Calculated properties

Q: What does BEEF-vdW give for Zr substituting for Hf in HfFe2Al in P4/mmm (12.5% Zr)?
A: The density of states within about 0.4 eV of the Fermi level is 1.040 states/eV per atom, the spin polarisation near the Fermi level is -44.62 %, the net spin moment of the cell is 5.99 μB and the largest spin moment on one atom is 0.497 μB.

Task: estimate the SG4 result for a (100) slab of YCoGe2 in Cmcm, no. 63 (slab thickness = 8.2 Å).
Answer: density of states within about 0.2 eV of the Fermi level 0.758 states/eV per atom

Q: What does SCAN+rVV10 give for Ir5Ge7 in I4mm?
A: The density of states within about 0.4 eV of the Fermi level is 0.376 states/eV per atom.

Task: estimate the r2SCAN+SOC result for V substituting for Zr in AlB2-type ZrB2 in P6/mmm (1 in 8).
Answer: density of states within about 0.4 eV of the Fermi level 0.172 states/eV per atom

Task: estimate the r2SCAN result for Ag2CdSiSe2Te2 in C2.
Answer: formation energy -0.3 eV per atom

Q: What does r2SCAN give for RbNpCuS3 in Cmcm?
A: The net magnetic moment is 0.5 μB per atom.

Task: estimate the LDA result for a sheet of WMoSSe3 in P21/m (4 layers).
Answer: calculated band gap 1.0 eV

Q: What does LDA give for hexagonal gallium monotelluride?
A: The calculated widest gap near the Fermi level is 0.221 eV and the calculated gap between filled and empty levels is 0.221 eV.
As measured, GaTe (P63/mmc) has a smallest direct gap of 1.45 eV (film, optical transmission).

Q: What does HSE06 give for the (010) surface of YNiZn3 in P21/m (8.0 Å film)?
A: The work function is 3.7 eV.

Q: What does LDA give for the (10-10) surface of La3ZnAl3Si2 in P-62m (6.2 Å film)?
A: The density of states within about 0.2 eV of the Fermi level is 0.440 states/eV per atom.

Q: What does r2SCAN give for PrPd3S4 in Pm-3n, no. 223?
A: The density of states within about 0.4 eV of the Fermi level is 0.686 states/eV per atom, the spin polarisation near the Fermi level is 64.43 % and the largest spin moment on one atom is 2.005 μB.

Q: What does PBEsol give for neutral Ga_Sc (17-fold site) in Sc3Cu6Ga5 in C2/m, no. 12 (periodic cell with 28 atoms)?
A: The density of states within about 0.4 eV of the Fermi level is 0.461 states/eV per atom.

Q: What does LDA give for Pb substituting for B (4-fold site) in MgB4 in Pnma (1 in 32) (remark: doubtful: it includes the strain energy of another functional's geometry)?
A: The substitution energy is 6.0 eV.

Q: What does PBEsol give for ordered LiGaSe0.5Te1.5 in C2, no. 5?
A: The volume is 28 Å³ per atom.

Q: What does SevenNet-0 (machine-learned potential) give for Y3ScAl4O12 in Pm?
A: The shear modulus (Hill average) is 100.1 GPa, the Young's modulus (Hill average) is 256.2 GPa, the highest zone-centre vibration of the computed cell is 704.6 cm⁻¹, the energy of mixing from ScAlO3 and YAlO3 in the Pnma structure is 10.15 meV/atom, the Poisson's ratio (Hill average) is 0.280 and the longitudinal speed of sound in a polycrystal is 8.138 km/s.

Q: What does HSE06 give for Y3PtPd2Sn3 in P-62m, no. 189?
A: The calculated band gap is 0.0 eV.

Task: estimate the r2SCAN result for InGa2N2As in P3m1, no. 156.
Answer: density of states within about 0.2 eV of the Fermi level 0.076 states/eV per atom

Task: estimate the SCAN result for a neutral H interstitial in WCr4 in I4/m (25-atom cell).
Answer: density of states within about 0.4 eV of the Fermi level 0.666 states/eV per atom

Q: What does r2SCAN give for Fe_Cu in V5Cu in C2/m, no. 12 (1-in-4 replacement)?
A: The density of states within about 0.4 eV of the Fermi level is 1.138 states/eV per atom.

Task: estimate the GAM result for BaPtN in P4_2/mmc, no. 131.
Answer: density of states within about 0.4 eV of the Fermi level 0.351 states/eV per atom

Task: estimate the HSE06 result for Pd_Cu in AgCu2PS4 in Pmn2_1, no. 31 (1-in-8 replacement).
Answer: calculated gap between filled and empty levels 1.139 eV, net spin moment of the cell 1 μB and largest spin moment on one atom 0.603 μB

Q: What does r2SCAN give for rock-salt indium monoarsenide?
A: The formation energy is -0.2 eV per atom.
In experiments on InAs (F-43m), the formation enthalpy is -58.6 kJ/mol (298 K).

Task: estimate the rVV10 result for a (10-10) slab of Mg5Cu in P-62m, no. 189 (slab thickness = 4.6 Å) (remark: doubtful).
Answer: density of states within about 0.2 eV of the Fermi level 0.510 states/eV per atom

Task: estimate the SevenNet-l3i5 (machine-learned potential) result for Pd2AgAuSb8 in I4/mmm, no. 139.
Answer: highest zone-centre vibration of the computed cell 111.7 cm⁻¹ and energy of mixing from PdAuSb4 and PdAgSb4 in the P4/mmm structure 2.379 meV/atom